{"compound": "D022 VPt3", "space_group": "I4/mmm, No. 139", "method": "r2SCAN+rVV10", "volume [Å³ per atom]": 15, "experiment": "volume 14.58 Å³/atom (diffraction)"}
{"compound": "In3GaAl3P7", "space_group": "R3m, No. 160", "method": "DFT-PBEsol", "volume [Å³ per atom]": 22}
{"compound": "Pd8Ag", "space_group": "I4/mmm, No. 139", "system": "biaxially strained by +2.4% in the (001) plane", "method": "SevenNet-l3i5 (machine-learned potential)", "volume [Å³ per atom]": 16}
{"compound": "ordered Mg0.5Zn0.25Hg0.25Se", "space_group": "Cm, No. 8", "system": "uniaxial strain ε = -2% along [100]", "method": "DFT (r2SCAN)", "volume [Å³ per atom]": 26}